Simulation summary

Formula, Space group, System, Theory, Remark, Result, expt.
orthorhombic Zn4SSe2Te, "Pmm2, orthorhombic", +1% uniaxial strain along [100], DFT (PBEsol), -, cell parameter a 4.061 Å; unit-cell edge length b 4.020 Å; unit-cell parameter c 11.21 Å; mass density 5.257 g/cm3; mean NN distance 2.434 Å; shortest bond length from Zn to its first coordination sphere 2.367 Å, -
SnSSe, -, "nanosheet, -0.75% uniaxial strain in its plane, at right angles to a shortest lattice vector", vdW-DF2, doubtful, ionization potential 6.83 eV, -
TiMoCr2, Fm-3m, -, PET-OMat-S (machine-learned potential), -, cell volume per atom 13.7 Å3/atom, -
trigonal MnVAs2, "P-3m1, trigonal", on the lattice of MnVSb2, DFT (PBEsol), -, electronic density of states near the Fermi level (within about 0.2 eV) 1.003 states/eV per atom; average vF 2.352 10⁵ m/s; spin polarisation of the electronic states near the Fermi level 53.24 %; maximum local spin moment 3.581 μ_B, -
monoclinic SnGe3Se4, "Pm, monoclinic", -1.5% biaxial strain in the (001) plane, rev-vdW-DF2, -, cell volume per atom 23.9 Å3/atom, -
orthorhombic La2YAl3O9, "Cmmm, orthorhombic", -, DFT (PBE), -, enthalpy of formation -3.23 eV per atom, -
tetragonal PbCaHf2O6, "P4/mmm, tetragonal", at 1.5 GPa, GLLB-SC, -, calculated electronic band gap 5.71 eV, -
cubic CoCu3, "Pm-3m, cubic", -, PET-OMat-S (machine-learned potential), -, enthalpy of formation 0.18 eV per atom, -
LaScO3, P3m1, -, AM05, -, hole conductivity effective mass (directional harmonic mean) 1.922 m₀, -
beta-K2Hg3Sn2S8, -, -, DFT (PBEsol), -, mean bond length between the Sn site and its 4 nearest neighbours 2.409 Å, -
monoclinic Y6ScAlN8, "C2/m, monoclinic", -1% uniaxial strain along [001], DFT (PBEsol), doubtful: the gap is so narrow that the bands may be crossed or inverted, calculated electronic band gap 0.11 eV, -
monoclinic ZnV2O6, "C2, monoclinic", +2.4% biaxial strain in the (001) plane, DFT (PBE), doubtful: this method may have relaxed the cell to another structure than the given one, "hole conductivity effective mass (directional harmonic mean) 2.303 m₀; strain-induced change in total energy 4.308 meV atom⁻¹; average in-plane normal stress (+ tensile, − compressive) 2.031 GPa", -
HfVO4, P21/c, -1.6% uniaxial strain along [010], DFT (PBEsol), -, cell volume per atom 10.9 Å3/atom, -
trigonal Sn4C3Ge, "P3m1, trigonal", -, DFT-LDA, -, cell volume per atom 17.7 Å3/atom, -
orthorhombic BaPbSn2O6, "Amm2, orthorhombic", -0.5% biaxial strain in the (001) plane, r2SCAN meta-GGA, -, cell volume per atom 13.8 Å3/atom, -
monoclinic Ag2CuIn3Sn2, "Pm, monoclinic", -, SevenNet-0 (machine-learned potential), doubtful: it relaxed to a cell whose proportions differ from the given one's by over 8%, modulus of rigidity (Hill average) 5.45 GPa; polycrystalline Young's modulus (Hill) 15.81 GPa; VRH Poisson's ratio 0.450; polycrystalline P-wave velocity 2.778 km/s; transverse sound velocity vt of the polycrystalline aggregate 0.836 km/s; Debye temperature ΘD from the average sound velocity 99.84 K, -
BaSrTi2O6, Cm, -, rigid-ion Morse (force field), -, relative energy E_rel (reference: P4/mmm structure) 0.00 meV atom⁻¹, -
β-Si3N4, -, -, DFT (PBE), -, calculated direct band gap 4.452 eV, "Si3N4 (c (cubic), Fd-3m): band gap 4.8 eV"
orthorhombic AuCu2Sn, "Pmmn, orthorhombic", -, DFT (PBEsol), -, cell volume per atom 15.4 Å3/atom, -
monoclinic InGaAl6N8, "Pm, monoclinic", -, DFT (PBEsol), -, cell volume per atom 11.1 Å3/atom, -
Sr2ZrSnO6, I4/m, +1.5% biaxial strain in the (001) plane, rigid-ion Morse (force field), -, "strain-induced change in total energy 5.525 meV atom⁻¹; average in-plane normal stress (+ tensile, − compressive) 4.193 GPa", -
trigonal HfTiS4, "P-3m1, trigonal", +1% biaxial strain in the (0001) plane, optB88-vdW, -, "strain-induced change in total energy 2.058 meV atom⁻¹; average in-plane normal stress (+ tensile, − compressive) 1.594 GPa", -
rhombohedral HgZnSeTe, "R3m, rhombohedral", -, Stillinger-Weber (force field), without LO-TO splitting, top zone-centre optical mode 306 1/cm, -
BaAl2TiO6, P4/mmm, -, DFT (PBEsol), -, calculated direct band gap 0.927 eV, -
hcp Ni, P63/mmc, -2.4% biaxial strain in the (11-20) plane, r2SCAN meta-GGA, -, lowest optical phonon frequency at Γ (imaginary shown as negative) 111.6 1/cm, -
β-Mn2V2O7, C2/m, +1.2% uniaxial strain along [010], vdW-DF, -, net magnetization 0.91 Bohr magnetons per atom, -
orthorhombic GeS, Pnma, +3% biaxial strain in the (100) plane, PBE0@PBE, -, calculated direct band gap 2.683 eV, "unstrained GeS (Pnma): smallest direct gap 1.59 eV (single crystal, 295 K, photoreflectance)"
AuTe2I, Pmma, +1.2% biaxial strain in the (001) plane, r2SCAN meta-GGA, -, first-shell I bond distance (max.) 4.143 Å; relative change in the (001) interplanar spacing -1.113 %, -
GaScO3, R3c, -, DFT (PBEsol), -, cell volume per atom 10.6 Å3/atom, -
trigonal Na2GaAlO4, "P-3m1, trigonal", -, DFT (PBEsol), -, hole conductivity effective mass (directional harmonic mean) 1.282 m₀, -
Sc3InN4, P-43m, +1% biaxial strain in the (111) plane, PET-OMat-S+D3(BJ) (machine-learned potential), -, "strain-induced change in total energy 2.130 meV atom⁻¹; average in-plane normal stress (+ tensile, − compressive) 2.292 GPa", -
tetragonal BaPbHf2O6, "P4/mmm, tetragonal", at 5 GPa, GLLB-SC, -, calculated electronic band gap 6.33 eV, -